First-principles data

Task: estimate the r2SCAN meta-GGA result for Mn6CoPt (space group P4/mmm).
Answer: site moments (Co) 1.14 μB

Task: estimate the r2SCAN meta-GGA result for PtPdNi14 (space group #38).
Answer: site moments (Pd) 0.27 μB and site moments (Pt) 0.31 μB

Q: What does r²SCAN+rVV10 give for UMn2Na2Se6 (space group #12)?
A: The site moments (Mn) is 4.12 μB and the site moments (U) is 1.58 μB.

Q: What does r²SCAN+U give for MoVCrO6 (space group #102)?
A: The site moments (Cr) is 2.39 μB, the site moments (V) is 0.93 μB and the site moments (Mo) is 0.64 μB.

Task: estimate the r²SCAN+U result for RaMn2O9P2 (space group #5).
Answer: site moments (Mn) 3.29 μB

Task: estimate the r²SCAN+rVV10 result for U3AgRb2Se8 (space group #8).
Answer: site moments (Ag) -0.03 μB

Task: estimate the r2SCAN meta-GGA result for cubic Laves phase Ni2Gd.
Answer: site moments (Gd) 7.13 μB and site moments (Ni) -0.19 μB
Experimentally, Ni2Gd (Fd-3m) has an ordered moment of 0.14 μB (Laves phase, for Ni, XMCD).

Task: estimate the r2SCAN meta-GGA result for GaIrNiNb (space group #119).
Answer: site moments (Nb) 0.17 μB, site moments (Ni) 0.64 μB and site moments (Ir) 0.14 μB

Task: estimate the r2SCAN meta-GGA result for Fe4Co2SnSi (space group P-4m2).
Answer: site moments (Co) 1.37 μB, site moments (Sn) -0.05 μB and site moments (Si) -0.06 μB

Q: What does r2SCAN meta-GGA give for V4AgSe8 (space group #216)?
A: The site moments (V) is 1.56 μB.

Task: estimate the r2SCAN meta-GGA result for EuMgRuH6 (space group F-43m).
Answer: site moments (Eu) 6.64 μB

Task: estimate the r2SCAN meta-GGA result for Ir3RhSr2Sb4 (space group #115).
Answer: site moments (Rh) 0.34 μB

Q: What does r²SCAN+rVV10 give for Mn3LiSe2S4 (space group #164)?
A: The site moments (Se) is -0.16 μB.

Q: What does r²SCAN+U give for VAl2ZnO6 (space group #15)?
A: The site moments (V) is 0.75 μB.

Q: What does r2SCAN meta-GGA give for FeNbTi3 (space group #12)?
A: The site moments (Fe) is -1.22 μB.

Task: estimate the r2SCAN meta-GGA result for Pd6FeSc (space group #225).
Answer: site moments (Sc) -0.08 μB, site moments (Fe) 3.63 μB and site moments (Pd) 0.17 μB

Task: estimate the r2SCAN meta-GGA result for FeMn2Cr (space group #225).
Answer: site moments (Cr) -2.88 μB, site moments (Mn) 3.24 μB and site moments (Fe) 0.82 μB

Q: What does r2SCAN meta-GGA give for Pt3Rh3V2 (space group #47)?
A: The site moments (V) is 1.17 μB.

Task: estimate the r2SCAN meta-GGA result for Pd5Fe4 (space group #139).
Answer: site moments (Fe) 3.29 μB

Q: What does r2SCAN meta-GGA give for AuCo2FeN (space group #123)?
A: The site moments (Fe) is 2.71 μB, the site moments (Co) is 1.54 μB, the site moments (Au) is 0.08 μB and the site moments (N) is 0.07 μB.

Task: estimate the r²SCAN+rVV10 result for LiAm2Br6 (space group C2/m).
Answer: site moments (Am) 6.18 μB

Task: estimate the r2SCAN meta-GGA result for Pd8Fe2Sc (space group #12).
Answer: site moments (Sc) -0.08 μB and site moments (Fe) 3.47 μB

Task: estimate the r2SCAN meta-GGA result for K3EuGe3O10H2 (space group #62).
Answer: site moments (Eu) 5.91 μB

Task: estimate the r2SCAN meta-GGA result for Pd3Ni (space group #139).
Answer: site moments (Ni) 1.11 μB

Task: estimate the r²SCAN+rVV10 result for AmCsCl3 (space group #127).
Answer: site moments (Am) 6.50 μB

Task: estimate the r2SCAN meta-GGA result for YFeNi4 (space group Cmmm).
Answer: site moments (Y) -0.14 μB and site moments (Fe) 2.97 μB

Q: What does r2SCAN meta-GGA give for Fe2AuAl (space group I4/mmm)?
A: The site moments (Fe) is 2.89 μB, the site moments (Au) is 0.04 μB and the site moments (Al) is -0.12 μB.

Q: What does r2SCAN meta-GGA give for Ni11YSi (space group #12)?
A: The site moments (Y) is -0.07 μB.

Task: estimate the r2SCAN meta-GGA result for Cu2InF8 (space group I422).
Answer: site moments (Cu) 0.40 μB

Q: What does r²SCAN+rVV10 give for UHgBaBr6 (space group #163)?
A: The site moments (U) is 1.98 μB.

Task: estimate the r2SCAN meta-GGA result for FeMoSb (space group #216).
Answer: site moments (Mo) 0.66 μB and site moments (Fe) 0.13 μB

Task: estimate the r2SCAN meta-GGA result for Co4ZrHf2Si4 (space group #71).
Answer: site moments (Zr) -0.10 μB and site moments (Co) 0.60 μB